Calculated properties

Within r2SCAN meta-GGA, YAl₂ (#227) is found to have a r²SCAN fraction of the positive part of CTE(300 K) compensated by modes with γ_i < 0 of 0.00 % and a fully quasi-harmonic mean linear thermal expansivity at T = 300 K computed with r2SCAN of 11.1 ppm/°C. Within r2SCAN meta-GGA, ordered Mg₀.₇₅Zn₀.₂₅S (#215) is found to have a magnetization M of 0.00 μB per atom. Bi₂FeO₆ (#150) was studied in r2SCAN+U, where its G equals 61 GPa and its modulus of elasticity equals 161 GPa. In experiments on RbMnBr3 (P63/mmc), the volume is 31.43 Å³/atom (diffraction). RbMnBr₃ (#185) was studied in r2SCAN+U+rVV10, where its volume equals 30.7 Å^3/atom. Within r2SCAN meta-GGA, SrZn (#63) is found to have a bulk modulus of 26 GPa. Within derived from Berry phases for the Born charges (r2SCAN+U), Ba₂VO₄ (#14) is found to have a largest principal Born effective charge of V of 4.08 e. Within r2SCAN meta-GGA, the (011̄1) face of K₂BaBi₃O₉ (#164) is found to have a γ_surf of 0.74 J/m^2. SnGe4O9 (C2) was studied in r2SCAN with the gap of HSE06, with independent particles, where its maximum principal index of refraction at λ = 532 nm equals 1.98.